First-principles data

Formula & Space group & lab value & Theory & Remark & Calculated band gap [eV] \\
\hline
monoclinic SrTaF7 & P2_1/m, #11 & - & DD-RSH-CAM with spin-orbit coupling & - & 11.7 \\
2H-CuAlO2 & P63/mmc & - & HSE06 & - & 3.5 \\
monoclinic CaLaMgTaO6 & Pc, #7 & - & HSE06 & - & 5.9 \\
AgAlTe2 & I-42d & band gap 2.27 eV (chalcopyrite, 300 K) & HSE06 & - & 2.1 \\
LiCu3TiTe4 & P-43m & band gap 1.34 eV (powder, diffuse reflectance) & HSE06 & - & 1.8 \\
tetragonal Cu2MgGeSe4 & I-42m, #121 & - & HSE06 with spin-orbit coupling & - & 1.2 \\
Zr2GeO6 & P321 & - & HSE06 & - & 5.0 \\
pyrochlore dysprosium titanate & - & - & r²SCAN & 4f levels left out & 3.3 \\